First-principles data

Task: estimate the EAM (force field) result for Co5PdNi4 [P3m1].
Answer: volume 11.5 Å³ per atom

Task: estimate the rVV10 result for Re2S2SeTe [#156].
Answer: volume 21.1 Å³ per atom

Q: What does MACE-MPA-0 (machine-learned potential) give for CuMnSb [I-4m2]?
A: The volume is 19.0 Å³ per atom.

Q: What does CHGNet 0.3.0 (machine-learned potential) give for WPb2 [#181]?
A: The volume is 23.7 Å³ per atom.

Q: What does PBEsol give for LaNiCoGe2 [#119]?
A: The volume is 16.8 Å³ per atom.

Task: estimate the PBE+D3(BJ) result for beta-tin nitride.
Answer: volume 17.2 Å³ per atom

Task: estimate the r2SCAN result for As2GaN3 [#156].
Answer: volume 16.3 Å³ per atom

Task: estimate the PBEsol result for Sn3GeTe3Se [#160].
Answer: volume 29.3 Å³ per atom

Q: What does GFN1-xTB (tight binding) give for Ga2AlAs3 [#156]?
A: The volume is 23.2 Å³ per atom.

Q: What does PET-OMat-S (machine-learned potential) give for Nb4CN3 [P-6m2]?
A: The volume is 11.4 Å³ per atom.

Task: estimate the LDA result for CuGeAlAs2 [Pmmm].
Answer: volume 19.1 Å³ per atom

Q: What does PBE give for scandium nitride [#194]?
A: The volume is 11.9 Å³ per atom.
In experiments on ScN (Fm-3m), the volume is 11.46 Å³/atom (diffraction).